{"compound": "KNa₂BiBr₆", "space_group": "No. 146", "method": "r2SCAN meta-GGA", "volume [Å³/atom]": 33.9}
{"compound": "Mn₄HgSeTe₄", "space_group": "No. 82", "method": "DFT (PBEsol)", "remark": "not the ground state", "volume [Å³/atom]": 29.7}
{"compound": "TaFeNiGa", "space_group": "No. 119", "method": "SevenNet-0 (machine-learned potential)", "volume [Å³/atom]": 13.2}
{"compound": "CdHgSeTe", "space_group": "No. 160", "system": "(0001)-plane biaxial strain: +2%", "method": "HSE06 hybrid DFT", "volume [Å³/atom]": 33.0}
{"compound": "InGaAl₂P₃Sb", "space_group": "No. 8", "method": "PET-OMat-S (machine-learned potential)", "volume [Å³/atom]": 24.2}
{"compound": "LiC₂O₂", "space_group": "No. 12", "system": "(010)-plane biaxial strain: +2%", "method": "DFT (PBEsol)", "volume [Å³/atom]": 11.4}
{"compound": "BePbSSe", "space_group": "No. 160", "method": "PET-OMAD-S (machine-learned potential)", "volume [Å³/atom]": 24.3}
{"compound": "monoclinic SrC₂", "method": "SCAN+rVV10", "volume [Å³/atom]": 19.0, "experimental value": "volume = 19.25 Å³/atom (diffraction)"}